Simulation summary

formula; space group; case; functional; work function [eV]; measured
NiCdSb4; P21/c; (001) surface, 6.6 Å film; DFT-PBE; 4.63; -
(11-20)-oriented rhombohedral CuZnSTe surface; R3m; 5.7 Å thick; DFT-r2SCAN; 5.44; -
(10-10)-oriented hexagonal Hf₃As₂S₃ surface; P-62m; 12.4 Å thick; PW91; 4.28; -
hexagonal niobium diselenide; P6₃/mmc; nanosheet, thickness of 2 layers; SCAN; 5.69; NbSe2 (P63/mmc): work function = 5.9 eV
(101)-oriented tetragonal ScMo₂Ga₄ surface; I4/mmm; 12.3 Å thick; DFT-PBE; 4.67; -
(010)-oriented orthorhombic PtNiGeSi surface; Pmn2₁; 10.8 Å thick; WC; 4.64; -
(010)-oriented orthorhombic Hf₂TiCN₂ surface; Imm2; 11.3 Å thick; PBE+rVV10L; 2.81; -
AlNbN2; R-3m; (11-20) surface, 5.7 Å film; DFT-PBE; 3.89; -